When MgLa4Ag2Zn (R-3m, #166) is calculated with DFT-r2SCAN, the density is 6.308 g/cm³, the mean distance to the nearest neighbour is 3.209 Å, the lattice constant a is 5.439 Å, the lattice constant c is 26.54 Å and the mean distance from the La site to its first shell of neighbours is 3.447 Å.
When BaMgAu2Zn (F222, #22) (F222-type ordering) is calculated with DFT-r2SCAN, the density is 8.626 g/cm³, the mean distance to the nearest neighbour is 2.836 Å, the lattice constant a is 6.194 Å, the lattice constant b is 12.31 Å and the lattice constant c is 18.80 Å.
We ran HSE06+D3 on CBr3F3Ge (C2/m, #12) and found that its density is 3.019 g/cm³, its mean distance to the nearest neighbour is 1.774 Å, its lattice constant a is 12.57 Å, its lattice constant b is 9.701 Å, its lattice constant c is 6.878 Å and its β of the conventional cell is 90.96 °.
When Ti2Co3Zn (R-3m, #166) is calculated with DFT-PBEsol, the density is 7.606 g/cm³, the mean distance to the nearest neighbour is 2.460 Å, the lattice constant a is 4.761 Å and the mean distance from the Zn site to its 6 nearest neighbours is 2.328 Å.
We ran DFT-r2SCAN on InSnCu2 (P-3m1, #164) (P-3m1 ordering, 25% unlike pairs) and found that its density is 8.092 g/cm³, its mean distance to the nearest neighbour is 2.597 Å, its lattice constant a is 4.120 Å and its lattice constant c is 20.14 Å.
When TaV2CrN4 (R3m, #160) is calculated with DFT-r2SCAN, the density is 8.514 g/cm³, the mean distance to the nearest neighbour is 2.092 Å, the lattice constant a is 3.009 Å, the lattice constant c is 29.16 Å and the mean distance from the V site to its 6 nearest neighbours is 2.105 Å.
When Na3Ag3Bi2 (R-3m, #166) is calculated with DFT-HSE06, the density is 6.171 g/cm³, the mean distance to the nearest neighbour is 3.053 Å, the lattice constant a is 5.806 Å, the lattice constant c is 22.41 Å and the mean distance from the Bi site to its 3 nearest neighbours is 2.832 Å.
We ran DFT-r2SCAN on CoB (Pnma, #62) and found that its density is 7.666 g/cm³, its mean distance to the nearest neighbour is 1.950 Å, its lattice constant a is 5.114 Å, its lattice constant b is 3.044 Å, its lattice constant c is 3.881 Å and its mean distance from the Co site to its 6 nearest neighbours is 2.089 Å. Experimentally, it has a density of 7.25 g/cm³ (orthorhombic) and a = 5.247, b = 3.045, c = 3.954 Å (Guinier powder XRD, on the paper's own axes).
When CuSF (C2/m, #12) is calculated with r2SCAN+D3(BJ) (remark: doubtful), the density is 4.424 g/cm³, the lattice constant a is 4.689 Å, the lattice constant b is 5.060 Å, the lattice constant c is 7.303 Å and the β of the conventional cell is 96.74 °.
When V4C2AsSe (P-6m2) is calculated with DFT-r2SCAN, the density is 6.618 g/cm³, the mean distance to the nearest neighbour is 2.190 Å, the lattice constant a is 3.143 Å, the lattice constant c is 11.20 Å and the mean distance from the V site to its 3 nearest neighbours is 2.070 Å.
When Zn8S6TeSe (Pm) is calculated with DFT-r2SCAN, the density is 4.571 g/cm³, the mean distance to the nearest neighbour is 2.358 Å, the lattice constant a is 6.389 Å, the lattice constant b is 7.783 Å, the lattice constant c is 6.735 Å and the β of the conventional cell is 90.01 °.
We ran DFT-HSE06 on Na2LiTiCl6 (P-3m1, #164) and found that its density is 1.941 g/cm³, its mean distance to the nearest neighbour is 2.505 Å, its lattice constant a is 7.071 Å, its lattice constant c is 6.194 Å and its mean distance from the Na site to its 9 nearest neighbours is 3.387 Å.